First-principles data

| Crystal | Space group | Case | lab value | Functional | Remark | Result |
|---|---|---|---|---|---|---|
| Cu2CdGeSe3Te | Cm | - | - | DFT-PBEsol | - | wavenumber of the lowest-lying optical phonon at the Brillouin zone centre (negative if imaginary) 43.32 1/cm |
| ScAlO3 | R32, #155 | - | - | optB88-vdW | doubtful | harmonic mean of the directional hole effective masses 1.793 m_e |
| Pb5SSe3Te | I4mm | - | - | B1WC | - | theoretical smallest valence-to-conduction band gap at the same k-point 1.045 eV |
| Na2HgBr4 | Cmmm, #65 | - | - | DFT (r2SCAN) | - | one-third of the trace of the high-frequency dielectric tensor 3.339; directionally averaged long-wavelength refractive index 1.827 |
| Ba3In4O9 | R32, #155 | - | - | MGGAC | - | CBM effective mass 0.30 m_e |
| Mg3CdO4 | Cmmm | - | - | r²SCAN+rVV10 | - | CBM effective mass 0.30 m_e |
| Ba2PbO4 | Pbam, #55 | - | - | DFT-PBEsol | - | wavenumber of the lowest-lying optical phonon at the Brillouin zone centre (negative if imaginary) 58.41 1/cm |
| YScSn | P4/nmm, #129 | - | - | DFT-PBEsol | without LO-TO splitting | top zone-centre optical mode 238 1/cm |
| MoPt2Al | P4/mmm, #123 | - | - | DFT-PBEsol | - | volume per atom 14.5 Å³/atom |
| CuAu-type CuInSe2 | - | - | CuInSe2 (I-42d): volume = 24.24 Å³/atom (diffraction) | DFT-PBEsol | - | volume per atom 24.1 Å³/atom |
| TaPd5 | Cmmm | - | - | DFT (r2SCAN) | - | wavenumber of the lowest-lying optical phonon at the Brillouin zone centre (negative if imaginary) 100.0 1/cm |
| LaAlPAs | R3m, #160 | - | - | MS1 | doubtful | harmonic mean of the directional hole effective masses 0.366 m_e |
| Sr2ZnO2Cl2 | I4/mmm, #139 | - | - | HISS | - | C13 30.96 GPa; C33 66.65 GPa; C44 30.51 GPa; Hill-averaged Poisson ratio 0.257; isotropic aggregate V_P 4.970 km/s; v_t (polycrystal) 2.841 km/s |
| In2Ga2N3Sb | R3m, #160 | at 16 GPa | - | DFT-PBEsol | without LO-TO splitting | top zone-centre optical mode 696 1/cm |
| chalcopyrite ZnSnAs2 | - | +0.5% biaxial strain in the (001) plane | unstrained ZnSnAs2 (I-42d): band gap = 0.7 eV (polycrystal, thermal gap from Arrhenius slope of high-temperature conductivity) | hybrid DFT (HSE06) | - | theoretical smallest valence-to-conduction band gap at the same k-point 0.608 eV; total energy per atom referenced to zero strain 0.357 meV per atom; average in-plane stress (σ_xx + σ_yy)/2 (tensile > 0) 0.456 GPa |
| Zn2SnTe2Se2 | P2, #3 | at 4 GPa | - | DFT (r2SCAN) | - | wavenumber of the lowest-lying optical phonon at the Brillouin zone centre (negative if imaginary) 50.28 1/cm |
| double perovskite Ba2ScTaO6 | Fm-3m, #225 | - | a = 8.231 Å (X-ray powder diffraction) | hybrid DFT (HSE06) | - | density 7.132 g/cm3; average nearest-neighbor distance 2.189 Å; lattice constant a 5.813 Å; lattice parameter c 8.221 Å; average nearest-neighbor distance at the 6-coordinate Sc site 2.117 Å |
| Ba3In2O6 | I4/mmm, #139 | +4.5% shear strain between [110] and [001] | unstrained Ba3In2O6 (tetragonal, I4/mmm): band gap = 2.8 eV (powder) | BEEF-vdW | - | theoretical E_gap 0.94 eV |
| Na4Ni3Pd3 | Cm, #8 | - | - | DFT-PBEsol | - | theoretical E_gap 0.00 eV |
| ZrNiGeSi | Pmn2_1, #31 | - | - | DFT-PBEsol | - | theoretical E_gap 0.00 eV |
| alpha-Sn | Fd-3m | at 1 GPa | Sn (Fd-3m) at ambient pressure: volume = 34.19 Å³/atom (diffraction) | MS-B86bl | - | volume per atom 34.9 Å³/atom |
| Ti3Mo3AgAl | R3 | - | - | r²SCAN+D3(BJ) | - | volume per atom 15.6 Å³/atom |
| ScHfMo4 | F-43m | at 5 GPa | - | TM | - | volume per atom 17.4 Å³/atom |
| CdCN2 | R-3m, #166 | - | volume = 13.10 Å³/atom (diffraction) | PET-OMAD-S (machine-learned potential) | - | volume per atom 13.1 Å³/atom |